Compound, Space group, Case, Method, Remark, Result, experiment
ScMo5, Cmmm, -, HSE06, -, DOS near EF (about ±0.2 eV) 0.429 states/eV per atom, -
HgSe3Te3Zn5, P3m1, "P_Se (site 2 of 3), substituted fraction x = 1/12", HSE06, -, theoretical largest eigenvalue gap in the neighborhood of the Fermi level 1.327 eV; theoretical gap between the highest occupied and lowest unoccupied levels 0.000 eV, -
AlMgNbRu, F-43m, -, WC, doubtful: it includes the strain energy of another functional's geometry, formation enthalpy -0.3 eV atom⁻¹, -
Zr4Co3NiGe4, I-42m, -, mBEEF, doubtful, theoretical E_gap 0.0 eV, -
α-mercuric sulfide, -, -, HSE06, -, theoretical largest eigenvalue gap in the neighborhood of the Fermi level 2.217 eV; theoretical gap between the highest occupied and lowest unoccupied levels 2.217 eV, "band gap 2.1 eV (cinnabar (alpha), direct)"
BiP2Te3Y6, P-1, "Sc_Y (next to 1 Bi, 2 P and 3 Te), substituted fraction x = 1/18", PBEsol, -, substitutional energy 0.6 eV, -
CuLaZr, Cmcm, -, PBEsol, -, DOS near EF (about ±0.2 eV) 1.006 states/eV per atom, -
CoF6In, R-3, "Pb_In, substituted fraction x = 1/4", r2SCAN+SOC, -, net spin magnetic moment per cell 14.99 μB; highest spin moment of any atom 3.159 μB; maximum absolute local orbital moment 0.188 μB, -
MoNTa, P4/nmm, "Mn_Mo, substituted fraction x = 1/8", HSE06, -, substitutional energy 2.1 eV, -
Cr2Pd9Zn, P4/mmm, "Mo_Cr, substituted fraction x = 1/8", PBEsol, not the ground state; doubtful, net spin magnetic moment per cell 17.79 μB, -
CuMg3Sr, P21/m, "V_Cu^{0}, 60-atom supercell", v2-sregTM, -, DOS near EF (about ±0.4 eV) 0.552 states/eV per atom, -
cesium ozonide(001) surface, P21/c, 3.9 Å slab, TASK, "doubtful: the cells may differ in a second way, such as a distortion that only some of them made, so their differences needn't come from the stated change", IP 3.7 eV, -
Hg2Mg3Se5(100) surface, I-4m2, 6.4 Å slab, r²SCAN, -, IP 5.4 eV, -
zinc-blende MgSe, F-43m, -, SG4, -, theoretical largest eigenvalue gap in the neighborhood of the Fermi level 2.511 eV; theoretical gap between the highest occupied and lowest unoccupied levels 2.511 eV, band gap 4.0 eV (zincblende)
CdMgSeTe, R3m, -, OFR2, -, theoretical lowest direct band-gap energy E_dir 1.211 eV, -
SnTaO3, C2, -, r²SCAN, -, formation enthalpy -2.4 eV atom⁻¹, -
As3H4MnNS6, R3, -, PBEsol, -, theoretical largest eigenvalue gap in the neighborhood of the Fermi level 0.833 eV; theoretical gap between the highest occupied and lowest unoccupied levels 0.833 eV, band gap 2.08 eV (optical absorption edge)
O8Rb, C2/m, "V_O^{0} (3-fold site), 36-atom supercell", PBEsol, -, average nearest-neighbor outward relaxation at the defect site 0.041 Å; greatest distance moved by any host atom 0.395 Å, -
potassium tetrabromozincate, P21/m, "V_Zn^{0}, 28-atom cell, chemical potentials of the pure elements", r²SCAN, -, energy of formation 4.7 eV, -
BrClO6Tl2, R3m, -, r²SCAN, -, direction-averaged optical dielectric constant 3.406; directionally averaged long-wavelength refractive index 1.845; birefringence Δn (ne − no) -0.157, -
Bi4La16Sb11Si, I-42m, -, SG4, -, DOS near EF (about ±0.4 eV) 0.381 states/eV per atom, -
CuIn5, I4/mcm, "(100) surface, 10.4 Å film", HSE06, doubtful: it includes the strain energy of another functional's geometry, γ_surf 0.5 J/m², -
SnSiGe2, P-4m2, -, r²SCAN, -, cell length a 4.119 Å; unit-cell parameter c 23.41 Å, -
GaYZr2, -, "(110) slab, ≈8-Å-thick layer with the outermost Zr substituted by Ta, indices in the ordered crystal's lattice basis", PBEsol, -, DOS near EF (about ±0.2 eV) 1.351 states/eV per atom, -
IrLi4O4, I4/m, -, MACE-MPA-0 (machine-learned potential), not the ground state; doubtful: it relaxed to a cell whose proportions differ from the given one's by over 8%, c44 36.45 GPa; Poisson's ratio (Voigt–Reuss–Hill average) 0.331; isotropic aggregate VP 4.017 km/s; transverse acoustic velocity vT in polycrystalline form 2.021 km/s; Debye temperature from elastic constants 306.0 K, -
Hf5TiN5, C2/m, "(100) surface, 9.4 Å film", PBEsol, -, E_vac − EF 3.4 eV, -
Co3Fe4(101) surface, I4/mmm, 8.3 Å slab, PBEsol, -, γ_surf 3.0 J/m², -
BiSb3V4O16, P2, -, HSE06, doubtful: the cell and its end members may not have kept one structure, ΔE_mix vs. Pbcn BiVO4 and Pbcn SbVO4 2.611 meV per atom, -
Pb5Zn5Se8Te2, P1, -, HSE06, -, theoretical largest eigenvalue gap in the neighborhood of the Fermi level 1.362 eV; theoretical gap between the highest occupied and lowest unoccupied levels 1.362 eV, -
3R-NbS2, R3m, -, r2SCAN+D3(BJ), -, cell length a 3.330 Å; unit-cell parameter c 18.15 Å; theoretical density 4.490 g cm⁻³; average nearest-neighbor distance 2.470 Å; Nb–neighbour distance averaged over the 6 closest atoms 2.470 Å, "a = 3.34, c = 17.86 Å, density 4.54 g/cm³"
AgGa2In, P4/mmm, "Ga_Ag^{0}, 32-atom cell, chemical potentials of the pure elements", PBEsol, -, energy of formation 0.1 eV, -
RhRu4Ti5, P4/mmm, -, PBEsol, -, V/N 14 Å^3/atom, -